Computed values

We ran rev-vdW-DF2 on BrSbSi in P3m1 (fixed SiSbI cell) and found that its mean Fermi velocity is 3.442 10⁵ m/s.
When HfSiC2 in P3m1 is calculated with rev-vdW-DF2, the hole mass (harmonic mean over directions) is 0.501 m_e.
When Fe3Ni2 in P4/mmm (under biaxial strain of -1.2% in the (001) plane) is calculated with PBE, the lattice constant a is 2.466 Å, the lattice constant c is 18.50 Å, the density is 8.408 g/cm³, the mean distance to the nearest neighbour is 2.466 Å, the shortest distance from Ni to its first shell of neighbours is 2.466 Å and the longest distance from Ni to its first shell of neighbours is 2.524 Å.
We ran PBE on Cl2ErP2Ta in R-3m (pressurized to 6 GPa) and found that its lattice constant a is 4.740 Å, its lattice constant c is 17.44 Å, its density is 7.062 g/cm³, its mean distance to the nearest neighbour is 2.566 Å and its mean distance from the Er site to its 8 nearest neighbours is 2.798 Å.
We ran PBEsol on a sheet of ordered SnS0.5Te0.5 (+4% in-plane biaxial strain) and found that its electron affinity is 3.75 eV.
When AgAlPt3O8 in R3m (+2% biaxial strain in the (0001) plane) is calculated with HSE06@PBE, the computed smallest direct gap is 2.837 eV.
When SrHfO3 in Pm-3m (on the lattice of SrMoO3) is calculated with PBE, the mean distance to the nearest neighbour is 2.163 Å and the mean distance from the Hf site to its 6 nearest neighbours is 1.998 Å.
We ran PBEsol on Ba3O9Sn2Zr in P-3m1 (remark: without LO-TO splitting) and found that its highest zone-center phonon frequency is 770 cm⁻¹.
When CsO4Re (orthorhombic H0_4, Pnma) is measured, the density is 4.99 g/cm³. When tetragonal CsO4Re in I41/amd is calculated with PBE, the lattice constant a is 6.119 Å, the lattice constant c is 14.89 Å and the density is 4.564 g/cm³.
We ran LDA on GeBiSb3Se7 in P3m1 and found that its volume is 25.1 Å³ per atom.
When N5TaTi2VZr in Imm2 (uniaxial [001] strain of -4.5%) is calculated with SevenNet-0 (machine-learned potential), the volume is 10.2 Å³ per atom.
We ran r2SCAN on Ga5AlAs6 in Cm (+1% biaxial strain in the (001) plane) and found that its longest distance from Ga to its first shell of neighbours is 2.478 Å and its strain normal to the (001) plane is -0.692 %.
We ran PBE+rVV10L+U on ordered Sn0.25Si0.75O2 in C2 and found that its mean electron effective mass is 0.69 electron masses.
When RbZrFeAs2 in I-4m2 (spins alternating (001) planes) is calculated with PBE, the net magnetic moment is 0.00 μB per atom.
As measured, GaN (F-43m) has an electronic permittivity of 5.35 (zinc blende, single crystal, 300 K) and a refractive index of 2.5 (zincblende, at 413 nm). When beta-GaN is calculated with PBEsol, the mean electronic relative permittivity is 5.995, the long-wavelength refractive index (mean over directions) is 2.449 and the birefringence (extraordinary less ordinary index) is 0.000.
When unstrained LuNi2 (Fd-3m) is measured, the volume is 14.81 Å³/atom (diffraction). We ran PBE on LuNi2 Laves phase (uniaxial [001] strain of -0.8%) and found that its volume is 14.8 Å³ per atom.
We ran LAK on NaO4V2 in Fd-3m and found that its largest spin moment on one atom is 1.461 μB.
When Al2LaLuO6 in P4/mmm (pressurized to 10 GPa) is calculated with PBEsol (remark: doubtful), the hole mass (harmonic mean over directions) is 0.845 m_e.
When ordered Si0.5Ge0.125Sn0.375 in Cm (uniaxial [100] strain of +1%) is calculated with PBEsol, the volume is 25.4 Å³ per atom.
As measured, unstrained Ga2O3 (C2/m) has a volume of 10.44 Å³/atom (273 K, diffraction). When β-Ga2O3 in C2/m (+3% uniaxial strain along [010]) is calculated with GFN1-xTB (tight binding), the volume is 11.3 Å³ per atom.
We ran PW91 on a sheet of Nb2Se3Te (+1% biaxial strain in its plane) and found that its density of states within about 0.2 eV of the Fermi level is 0.862 states/eV per atom.
We ran PBE on Hf3Se5Te3W in P3m1 (remark: doubtful: it includes the strain energy of another functional's geometry) and found that its formation energy is -0.81 eV per atom.
When NbO6Pb2Sb in Amm2 is calculated with PBEsol, the volume is 15.5 Å³ per atom.
When titanite (CaO5SiTi) in C2/c (under biaxial strain of +4.5% in the (100) plane) is calculated with PBEsol, the energy relative to the unstrained cell is 43.31 meV/atom and the mean in-plane stress, positive in tension is 12.49 GPa.
Measurements on N4Si3 (Fd-3m) find a band gap of 5.05 eV. We ran r2SCAN on willemite-II N4Si3 and found that its computed smallest direct gap is 4.917 eV.
When CoFe2Pd in P4/mmm is calculated with PET-OMat-S (machine-learned potential), the bulk modulus is 147 GPa.
In experiments on unstrained AsGa (zinc blende, F-43m), the electron mass is 0.0665 m_e (cyclotron resonance). When AsGa (fixed GaP cell) is calculated with TASK, the mean electron effective mass is 0.28 electron masses.
When BeCd2PbSe4 in Pmm2 is calculated with PET-OMat-S (machine-learned potential), the formation energy is -0.56 eV per atom.
We ran LDA on YMg4In in F-43m and found that its computed band gap is 0.00 eV.
We ran PBE on a sheet of Sc4S3Se3 and found that its formation energy is -1.75 eV per atom.
When ordered Ge0.25Si0.75C in P3m1 (uniaxial [0001] strain of +1.5%) is calculated with PBEsol, the volume is 10.8 Å³ per atom.
We ran SevenNet-0 (machine-learned potential) on C3Sn5 in R3m (pressurized to 2 GPa) and found that its volume is 18.5 Å³ per atom.